rVV10 run on ZrN [P63/mmc] finished: calculated VBM–CBM gap = 0.00 eV [expt.: ZrN (phase not stated): band gap 0 eV (metallic, no gap)]
PBE run on orthorhombic Sn8AuPd [C222, No. 21] (remark: doubtful) finished: electronic density of states near the Fermi level (within about 0.2 eV) = 0.405 states/eV per atom
PBE+D4 run on CsCl-type RbBr [Pm-3m], (110) surface, 11.5 Å film finished: electron affinity = 1.48 eV
PBE run on tetragonal CaMoO4 (calcium molybdate) [I41/a, No. 88] (remark: doubtful: it includes the strain energy of another functional's geometry) finished: formation energy = -2.53 eV/atom [expt.: formation enthalpy -1546 kJ/mol (298 K, Kubaschewski's thermochemical tables)]
PET-OMat-S (machine-learned potential) run on CoNiSi [Pnma], (010) surface, 5.5 Å film finished: γ_surf = 2.27 J/m2
LDA run on Rh2CdPb3 [Fmm2] finished: electronic density of states near the Fermi level (within about 0.4 eV) = 0.503 states/eV per atom
HSE06 run on SnGeN2 [Ima2], (010) surface, 11.7 Å film finished: E_vac − E_VBM = 4.82 eV
rVV10 run on monoclinic ordered GeS0.5Se0.5 [P21/m, No. 11] finished: mean interlayer d-spacing = 5.490 angstrom